Calculated properties

Ta2C in R-3m, (11-20)-oriented surface, 6.2 Å film; DFT-PBEsol; average DOS within approximately ±0.2 eV of the Fermi level: 0.892 states/eV per atom
MgZnSi2O6 in C2/c; DFT-PBE (remark: doubtful: it includes the strain energy of another functional's geometry); excess enthalpy over a mechanical mixture of C2/c MgSiO3 and C2/c ZnSiO3: -2.114 meV/atom
Al3P2As in Imm2, (010)-oriented surface, 17.6 Å film; PW91; EA: 4.54 eV
Pd5CuP2As2 in Fmm2; PET-OMAD-S (machine-learned potential); ΔEf: -0.21 eV per atom
Sr2Li2CTe in Pmn2_1, (100)-oriented surface, 6.2 Å film; PBE+D3(BJ) (remark: doubtful: the gap is so narrow that the bands may be crossed or inverted); theoretical smallest direct gap: 0.086 eV
Li2ClBr in P4/mmm, (110)-oriented surface, 10.7 Å film; DFT-PBEsol; ionisation energy: 6.75 eV
chalcopyrite Ga2PAs in I-42d, (110) surface, 5.9 Å film; DFT-r2SCAN; ionisation energy: 5.39 eV
Ga2InScO6 in Cm; DFT-PBEsol; theoretical VBM–CBM gap: 2.35 eV
PdPtTe4 in P2_1/c, neutral Pd vacancy (V_{Pd}), 24-atom cell; DFT-PBEsol; theoretical HOMO-LUMO gap: 0.000 eV
rhombohedral Sb2Te3 in R-3m, sheet, 1 layer; DFT-r2SCAN; ionisation energy: 5.08 eV
Mo3WTe8 in Pmm2; HSE06@PBE; theoretical VBM–CBM gap: 1.12 eV
MoSi2-type AlAu2; DFT-PBEsol; ΔEf: -0.36 eV per atom [experiment: AlAu2 (γ): formation enthalpy -104.7 kJ/mol, or -0.3617 eV/atom]
BiInAg9Au in Amm2; PET-MAD-S 1.6 (machine-learned potential); ΔEf: 0.02 eV per atom
Ag3Li in Imm2; DFT-PBE; average DOS within approximately ±0.4 eV of the Fermi level: 0.296 states/eV per atom; orientationally averaged unscreened plasma frequency: 7.584 eV; product of resistivity and electron mean free path, averaged over directions: 9.812 10⁻¹⁶ Ω m²
GeSb2SeTe3 in R3m, sheet, 1 layer; DFT (LDA) (remark: doubtful); EA: 5.19 eV
YTaO4 in P2/c, (010) surface, 16.1 Å film; MACE-MPA-0 (machine-learned potential); surface energy γ: 0.60 J/m^2
Ni4As3Bi in Imm2, (100) surface, 7.3 Å film; DFT-r2SCAN (remark: doubtful: it includes the strain energy of another functional's geometry); surface energy γ: 0.74 J/m^2
VS in Pnma; PET-OMat-S (machine-learned potential); ΔEf: -0.90 eV per atom [experiment: VS (phase not stated): formation enthalpy -45 kcal/mol, or -0.976 eV/atom (298 K)]
LaSiGeNbO8 in I-4m2; DFT-PBEsol (remark: doubtful); hole conductivity effective mass (directional harmonic mean): 1.007 m_0
Cu2Sb-type AlMnGe in P4/nmm, (100)-oriented surface, 7.7 Å film; rVV10; E_vac − EF: 4.65 eV
Al5P2As3 in Imm2, (100) surface, 7.9 Å film; HSE06@PBE; EA: 4.01 eV
AlIn2PAs2 in Cm, neutral As vacancy (V_{As}) (next to 1 Al and 3 In), 36-atom cell, from the pure elements; optB88-vdW (remark: doubtful: it includes the strain energy of another functional's geometry); formation energy: 2.45 eV
Sc2AlGaO6 in R3; MACE-MPA-0 (machine-learned potential); polycrystalline shear modulus in the Voigt-Reuss-Hill approximation: 87.39 GPa; Young's modulus (Voigt–Reuss–Hill average): 224.7 GPa; elastic constant C11: 336.1 GPa; elastic constant C12: 156.0 GPa; elastic constant C13: 97.02 GPa; elastic constant C33: 240.9 GPa
GaBi3Br3 in Pm-3m; DFT-PBE; average DOS within approximately ±0.4 eV of the Fermi level: 0.533 states/eV per atom
B1 PbTe; DFT-PBE; volume per atom: 35.8 Å3/atom [experiment: volume 33.61 Å³/atom (298 K, diffraction)]
BaAl4 in I4/mmm, (100) surface, 9.0 Å film; DFT-PBEsol; surface energy γ: 0.90 J/m^2
β-GaS, isolated sheet, 4 layers; PBE+D3(BJ); ionisation energy: 5.75 eV [experiment: GaS (P63/mmc): ionisation energy 6.5 eV (ultraviolet photoemission in ultrahigh vacuum)]
Ge3Si2C in Cm, Bi-for-Ge substitution (Bi_{Ge}) (next to 1 C), 1 in 18; DFT-PBEsol; substitution energy E_sub: 1.68 eV
Zr4HfSe10 in R-3m, (0001)-oriented surface, 15.0 Å film; DFT-PBE; E_vac − EF: 4.73 eV
Ge3Si in P2/m, In-for-Ge substitution (In_{Ge}) (next to 3 Ge and 1 Si), 1 in 24; DFT-PBE; theoretical HOMO-LUMO gap: 0.000 eV
Pt4SeS7, Br-for-S substitution (Br_{S}) (site 1 of 3) in a sheet, 1 in 21; DFT-PBE (remark: doubtful); E_vac − EF: 4.90 eV
HfTaSi in Fmmm; DFT-PBE; unit-cell edge length a: 5.159 Å; b: 8.824 Å; unit-cell edge length c: 9.123 Å; volumetric mass density: 12.39 g/cm3; mean nearest-neighbour distance: 2.668 Å; minimum distance between any two atoms: 2.580 Å